| crystal | space group | system | theory | remark | result | measured |
|---|---|---|---|---|---|---|
| Sr2TiRuO6 | P4/mmm, no. 123 | -3% biaxial strain in the (001) plane | DFT-PBE | - | volume 11.8 Å³/atom | - |
| yttrium monotelluride (YTe) | Fm-3m, no. 225 | on the lattice of LaTe | LAK | - | calculated band gap 0.00 eV | unstrained YTe (Fm-3m): band gap 0 eV (a metal, no gap) |
| Bi2PbTiO6 | Pmm2, no. 25 | - | DFT-PBE | doubtful | hole mass (harmonic mean over directions) 1.093 m_e | - |
| lanthanum disilicate (La2Si2O7) | Fd-3m, no. 227 | -2.4% uniaxial strain along [001], other dimensions held | DFT-PBE | - | calculated smallest direct gap 3.994 eV | - |
| Fe2Cu9Bi2Sb | Amm2, no. 38 | - | DFT-PBE | - | lattice constant a 4.184 Å; lattice constant b 19.77 Å; lattice constant c 5.289 Å | - |
| HfSi2N4 | Cc | - | DFT (LDA) | - | calculated band gap 1.82 eV | - |
| CaCuV4O12 | P-1, no. 2 | - | PET-OMat-S (machine-learned potential) | without LO-TO splitting | top optical phonon 972 cm-1 | - |
| La2YTi3O9 | P4/mmm, no. 123 | - | DFT-r2SCAN | - | density 6.068 g/cm³; mean distance to the nearest neighbour 2.106 Å; lattice constant a 3.910 Å; lattice constant c 11.71 Å; mean distance from the Ti site to its 6 nearest neighbours 1.954 Å | - |
| Pb2BiTaO6 | I4/m | - | LAK | - | calculated band gap 1.91 eV | - |
| Y7AlN8 | Cm | - | DFT (LDA) | - | calculated smallest direct gap 1.483 eV | - |
| CoFeNi2 | P4mm, no. 99 | +2% uniaxial strain along [001], other dimensions held | EAM (force field) | - | energy relative to the unstrained cell 2.628 meV/atom; uniaxial stress, positive in tension 3.694 GPa | - |
| YNbMo2 | P2/m, no. 10 | - | DFT-PBEsol | - | mean distance from the Y site to its 14 nearest neighbours 3.126 Å | - |
| InGa3O6 | R3, no. 146 | - | WC | - | mean electron mass 0.21 m_e | - |
| SrCaTi2O6 | Cmcm, no. 63 | -2.25% biaxial strain in the (010) plane | HSEsol | - | calculated band gap 3.67 eV | - |
| ZnGeN2 | P3m1 | on the lattice of ZnSiN2 | DFT (LDA) | - | lowest optical phonon at the zone centre (negative if imaginary) 113.9 cm⁻¹ | - |
| ScAlN2 | P4/mmm | - | DFT-r2SCAN | - | elastic constant C33 409.9 GPa; elastic constant C44 217.8 GPa | - |
| Ni4AgZn5 | P4/mmm, no. 123 | +1.5% uniaxial strain along [110] | PET-OMat-S (machine-learned potential) | - | volume 12.9 Å³/atom | - |
| La2MgIn9 | P-3m1 | +3% biaxial strain in the (0001) plane, other dimensions held | DFT-r2SCAN | - | mean distance to the nearest neighbour 3.318 Å; shortest distance from La to its first shell of neighbours 3.423 Å; longest distance from La to its first shell of neighbours 3.461 Å | - |
| O3-NaRhO2 | - | +1.5% biaxial strain in the (0001) plane, other dimensions held | DFT-HSE06 | - | calculated smallest direct gap 3.443 eV | unstrained NaRhO2 (R-3m): band gap 1.8 eV (298 K, UV-vis diffuse reflectance) |
| SnGe | R-3m, no. 166 | - | DFT-r2SCAN | - | volume 29.1 Å³/atom | - |
| Cr3ZnN | Pm-3m, no. 221 | - | PET-OMat-S (machine-learned potential) | - | volume 11.3 Å³/atom | - |
| CdI2-type magnesium bromide | - | +1% biaxial strain in the (0001) plane | PBE+D3(BJ) | - | calculated band gap 4.24 eV | unstrained MgBr2 (P-3m1): band gap 8.2 eV |
| La2ScAlO6 | R-3 | - | DFT (LDA) | doubtful | mean electron mass 2.30 m_e | - |
| beta-silicon nitride | P63/m, no. 176 | +2.4% biaxial strain in the (0001) plane | DFT-r2SCAN | - | calculated smallest direct gap 5.079 eV | unstrained Si3N4 (c (cubic), Fd-3m): band gap 4.8 eV |
| RuNi2Cd | Fm-3m, no. 225 | - | DFT-PBE | - | density of states within about 0.2 eV of the Fermi level 1.373 states/eV per atom; mean Fermi velocity 1.735 10⁵ m/s; spin polarisation near the Fermi level -56.55 %; largest spin moment on one atom 1.331 μB | - |
| hafnium monosilicide (HfSi) | Cmmm, no. 65 | - | DFT-PBE | without LO-TO splitting | top optical phonon 311 cm-1 | - |
| RuCo | P3m1 | - | DFT-r2SCAN | - | density of states within about 0.4 eV of the Fermi level 0.995 states/eV per atom; spin polarisation near the Fermi level -9.80 %; largest spin moment on one atom 1.921 μB | - |
| C54 TiSi2 | Fddd | at 4.5 GPa | DFT-r2SCAN | - | calculated band gap 0.00 eV | TiSi2 (face-centred orthorhombic, Fddd) at ambient pressure: band gap 0 eV (a metal, no gap) |
| lithium hexafluoroantimonate (LiSbF6) | R-3, no. 148 | - | DFT-PBEsol | - | volume 13.2 Å³/atom | - |
| FeAlN2O8 | C2, no. 5 | - | DFT-PBE | - | net moment 0.42 μB/atom | - |
| Cu3NiAl4 | R3, no. 146 | - | EAM (force field) | - | elastic constant C11 110.5 GPa; elastic constant C12 101.7 GPa; elastic constant C13 85.45 GPa; elastic constant C33 106.6 GPa; elastic constant C44 6.22 GPa | - |
| MgCd3ZnTe5 | Cm, no. 8 | -2% biaxial strain in the (001) plane | SevenNet-l3i5 (machine-learned potential) | - | volume 34.0 Å³/atom | - |